With DFT (r2SCAN), we obtain for Fe substituting for Pd in Pd2AuCu3 (space group P4/mmm) (1 in 8) a D(E) averaged from about 0.4 eV below to about 0.4 eV above E$_F$ of 0.378 states/eV per atom, a near-E$_F$ spin polarization of -30.55 %, a total spin moment per cell of 3.595 μ_B and a largest single-site spin moment (m$_{max}$) of 3.321 μ_B.
Calculations on the point defect $\mathrm{Fe_{Zn}}$ in zinc tungstate (space group P2/c, #13) (1 in 4) with WC yield a total spin moment per cell of 4 μ_B and a largest single-site spin moment (m$_{max}$) of 3.615 μ_B.
Calculations on a ScCuSe$_2$(11$\bar{2}$0) slab (space group P3m1, #156) (15.5 Å film) with hybrid DFT (HSE06) yield an average distance from each atom to its closest neighbor of 2.461 Å, a separation of the film's two opposite outermost atomic planes of 14.05 Å and a shortest interatomic distance of 2.373 Å.
With DFT-PBEsol, we obtain for Cu$_3$ScAl$_2$SiSe$_8$ (space group P$\bar{4}$, #81) an E$_f$ of -0.64 eV atom⁻¹.
With DFT (r2SCAN), we obtain for CsNa2Li3Bi2 (space group P3m1) a reciprocal of the direction-averaged inverse hole effective mass of 0.499 m₀, a G$_{VRH}$ of 4.41 GPa, an E$_{VRH}$ of 11.99 GPa, an elastic stiffness coefficient c$_{11}$ of 33.57 GPa, an elastic stiffness coefficient c$_{12}$ of 14.20 GPa and an elastic stiffness coefficient c$_{13}$ of 1.83 GPa.
Calculations on V substituting for Cr in K2BaCr2O8 (space group R-3m) (1 in 4) with PBEsol+U yield a total spin moment per cell of 1.002 μ_B and a largest single-site spin moment (m$_{max}$) of 0.250 μ_B.
With DFT (r2SCAN), we obtain for a neutral Se vacancy (site 2 of 2) in Y6SiAs2Se3 (space group C2/m) (36-atom cell, from the pure elements) an energy of formation of 4.75 eV.
Calculations on the point defect $\mathrm{V_{Zn}}^{0}$ in PtCu$_6$Zn (space group P4/mmm, #123) (32-atom cell, from the pure elements) with BEEF-vdW (remark: doubtful: it includes the strain energy of another functional's geometry) yield an energy of formation of 1.08 eV.
With hybrid DFT (HSE06), we obtain for CuInTe2 (space group Pmn21) a calculated min. direct gap of 0.337 eV and a reciprocal of the direction-averaged inverse hole effective mass of 0.394 m₀. As measured, CuInTe2 (I-42d) has a band gap of 0.97 eV (single crystal, 293 K, absorption edge from transmission and reflection). As measured, CuInTe2 (I-42d) has a hole mass of 0.78 m_e (single crystal, density-of-states mass from hole concentration against temperature).
Calculations on TiSTe (space group R$\bar{3}$m, #166) with HSE06+D3(BJ) (remark: doubtful: it includes the strain energy of another functional's geometry) yield an E$_f$ of -1.19 eV atom⁻¹.
Calculations on a HfTiSi$_2$O$_8$(001) slab (space group Immm, #71) (9.6 Å film) with DFT (r2SCAN) yield an ionisation energy of 7.23 eV.
Calculations on Pd$_2$Te$_2$SeS (space group P2$_1$, #4) with DFT-PBEsol yield a calculated bandgap energy of 0.00 eV.
Calculations on BaPd2InGe (space group P4/nmm) with hybrid DFT (HSE06) (remark: doubtful: it includes the strain energy of another functional's geometry) yield an E$_f$ of -0.76 eV atom⁻¹.
With DFT (r2SCAN), we obtain for a HfCoPt$_2$(100) slab (space group I4/mmm, #139) (3.9 Å film) (remark: doubtful) a magnetic moment of 0.35 μB per atom.
With DFT-PBEsol, we obtain for the point defect $\mathrm{V_{Sc}}^{0}$ in ScTiSnN (space group P$\bar{3}$m1, #164) (32-atom cell) a D(E) averaged from about 0.4 eV below to about 0.4 eV above E$_F$ of 0.548 states/eV per atom.
With hybrid DFT (HSE06), we obtain for the point defect $\mathrm{Fe_{Mn}}$ in cubic perovskite thallium manganese chloride (1 in 6) a calculated energy separation between the highest filled and lowest empty states of 3.849 eV, a total spin moment per cell of 1 μ_B and a largest single-site spin moment (m$_{max}$) of 4.552 μ_B.
Calculations on the point defect $\mathrm{C_{i}}^{0}$ in Sc$_3$Ru$_2$Au (space group P4/mmm, #123) (24-atom cell, from the pure elements) with optB88-vdW (remark: doubtful: it includes the strain energy of another functional's geometry) yield an energy of formation of 0.93 eV.
Calculations on a sheet of TiS3 (space group Cmcm) (2 layers) with HSE06+D3 yield an EA of 4.69 eV.
With HSE06+D3, we obtain for an ultrathin sheet of bismuth sulfide bromide (space group P2$_1$/m, #11) (3 layers) a cleavage energy E$_{cl}$ of 0.18 J/m2.
With PBEsol0, we obtain for Cd$_4$MgSeTe$_4$ (space group P1, #1) a calculated bandgap energy of 2.14 eV.
With r2SCAN-L, we obtain for NpRh2Ge2 (space group I4/mmm) a D(E) averaged from about 0.4 eV below to about 0.4 eV above E$_F$ of 0.774 states/eV per atom, a near-E$_F$ spin polarization of 37.95 % and a largest single-site spin moment (m$_{max}$) of 3.913 μ_B.
Calculations on a MgY$_2$HfO$_6$(010) slab (space group P2$_1$/c, #14) (11.3 Å film) with hybrid DFT (HSE06) yield an EA of 2.11 eV.
With HISS+SOC, we obtain for Sc$_3$Ir$_2$Sn (space group P4/mmm, #123) a calculated bandgap energy of 0.00 eV.
Calculations on AgZnCdGaTe$_4$ (space group Pm, #6) with DFT (r2SCAN) yield a volume of 31.4 Å³ per atom.